Simulation summary

CsInI4 [Cmmm] / PBEsol / calculated bandgap 1.1 eV
CuCo5O8 [R-3m] / PBE+U / average volume per atom 10 A^3/atom
Hf2Mo2CN3 [P-6m2] / PET-MAD-S 1.6 (machine-learned potential) / average volume per atom 11 A^3/atom
KIn2CP [P4mm] / PET-OMat-S (machine-learned potential) / ΔE_f 0.4 eV per atom
PbSnNCl [R3m] / PET-MAD-S 1.6 (machine-learned potential) / C44 14.23 GPa / isotropic Poisson ratio (VRH) 0.320 / isotropic aggregate V_P 2.725 km s⁻¹ / transverse wave speed c_T in a polycrystalline solid 1.403 km s⁻¹ / Debye temperature (elastic) 165.6 K
BiGa3N4 [Pm] / GFN1-xTB (tight binding) / bulk modulus 93 GPa
In2PBr [Pmn21], +1.5% uniaxial strain along [100] / PBE+D3(BJ) (remark: doubtful: the k-points may have missed a band edge, or a crossing of bands) / calculated bandgap 0.3 eV
Gd2Au2GaAs [P-6m2] / PBEsol / calculated bandgap 0.0 eV
W3NbS4Te4 [Pm] / r²SCAN+D3(BJ) / average volume per atom 23 A^3/atom
SrBiCuO3 [Cmcm] / PBE / ΔE_f -1.3 eV per atom
TiAlO3 [R3c], +3% uniaxial strain along [1-100] / LDA / electronic DOS in a window of about ±0.2 eV centered on the Fermi energy 0.516 states/eV per atom / DOS spin polarization near E_F 97.28 % / maximum local spin moment 0.863 Bohr magnetons
PdPt3Te4 [Cm], +1% biaxial strain in the (010) plane / LDA / average volume per atom 22 A^3/atom
low quartz (SiO2), -1% biaxial strain in the (0001) plane / non-SCC DFTB (tight binding) (remark: without LO-TO splitting) / highest Γ-point phonon frequency 1174 cm^-1 [measured: unstrained SiO2 (P3221): highest zone-centre phonon 1157 cm⁻¹ (1.5 K, infrared reflectivity fit)]
HfS2, sheet / PBE / calculated smallest valence-to-conduction band gap at the same k-point 2.076 eV
Sn2HfRuO6 [C2/m] / vdW-DF2 / calculated bandgap 0.0 eV
LaNiGa2 [Cmmm] / r²SCAN / electronic DOS in a window of about ±0.2 eV centered on the Fermi energy 0.653 states/eV per atom